Within GGA-PBE, Hf3CrC2N2 in P4mm (-1% biaxial strain in the (001) plane) is found to have a computed band gap of 0.0 eV.
Within PET-OMat-S (machine-learned potential), Cr$_{5}$W$_{3}$ in #35 is found to have a modulus of rigidity (Hill average) of 124.5 GPa, a VRH-averaged elastic modulus E of 318.1 GPa, a VRH Poisson's ratio of 0.278, a polycrystalline longitudinal elastic wave velocity v$_{l}$ of 5.701 km/s, a transverse wave speed c$_{T}$ in a polycrystalline solid of 3.162 km/s and an elastic-constant Debye temperature T$_{D}$ of 440.1 K.
SnZnLi$_{3}$ in #160 (+2.4% strain applied along the [0001] axis) was studied in GGA-PBE, where its average volume per atom equals 17 A^3/atom.
Si2P2O in I4/mmm was studied in GGA-PBE, where its formation energy per atom equals -0.7 eV atom⁻¹.
Within LDA, ZnTe (remark: without LO-TO splitting) is found to have a highest phonon wavenumber at q = 0 (without LO–TO splitting) of 194 cm^-1. In experiments on ZnTe (F-43m), the highest zone-centre phonon is 177 cm⁻¹ (zinc blende, single crystal, 300 K, off-resonance Raman).
Within GGA-PBEsol, In4AlAs5 in R3m is found to have a modulus of rigidity (Hill average) of 28.12 GPa, a VRH-averaged elastic modulus E of 72.63 GPa, a second-order elastic constant C$_{11}$ of 100.9 GPa, a second-order elastic constant C$_{12}$ of 39.72 GPa, a second-order elastic constant C$_{13}$ of 33.06 GPa and a second-order elastic constant C$_{33}$ of 109.2 GPa.
Within r²SCAN, double perovskite BiNaCs$_{2}$I$_{6}$ (+1.5% biaxial strain parallel to (111), zero out-of-plane strain) (remark: doubtful) is found to have a hole conductivity effective mass (directional harmonic mean) of 1.062 m₀.
Within r²SCAN, AlPO4 in I-4 (-1% biaxial strain in the (001) plane) is found to have a total (electronic + ionic) dielectric constant of 4. Experimentally, unstrained AlPO4 (phase not stated) has a static permittivity of 3 (microwave dielectric ceramic).
SnGeO$_{4}$ in #113 was studied in GLLB-SC, where its hole conductivity effective mass (directional harmonic mean) equals 2.173 m₀.
Within MACE-MPA-0 (machine-learned potential), MoHfN$_{2}$ in #187 is found to have a modulus of rigidity (Hill average) of 125.4 GPa, a VRH-averaged elastic modulus E of 327.3 GPa, a second-order elastic constant C$_{11}$ of 432.1 GPa, a second-order elastic constant C$_{12}$ of 180.4 GPa, a second-order elastic constant C$_{13}$ of 178.2 GPa and a second-order elastic constant C$_{33}$ of 611.1 GPa.
Sn2GeSi3N8 in Pm (+3.6% biaxial strain in the (001) plane) was studied in GGA-PBEsol, where its average volume per atom equals 13 A^3/atom.
CaSrRu2O6 in Fm-3m was studied in vdW-DF-cx (remark: doubtful: it includes the strain energy of another functional's geometry), where its formation energy per atom equals -1.9 eV atom⁻¹.
HfVSi2 in R-3m was studied in r²SCAN, where its crystal density equals 7.689 g/cm3, its ⟨d$_{NN}$⟩ equals 2.525 angstrom, its a-axis length equals 4.051 angstrom, its unit cell dimension c equals 13.02 angstrom and its average distance from the V site to its 6 nearest neighbors equals 2.451 angstrom.
La2ScFeO6 in P4/mmm was studied in LDA, where its average volume per atom equals 12 A^3/atom.
Within GGA-PBEsol, L12 Ga$_{3}$Lu is found to have a minimum optical phonon frequency ω$_{min}$ at the Γ point (imaginary modes negative) of 98.34 cm^-1.
Ge$_{8}$SSe$_{7}$ in #8 (-0.75% strain applied along the [010] axis) was studied in LDA, where its effective mass of electrons equals 0.22 m₀.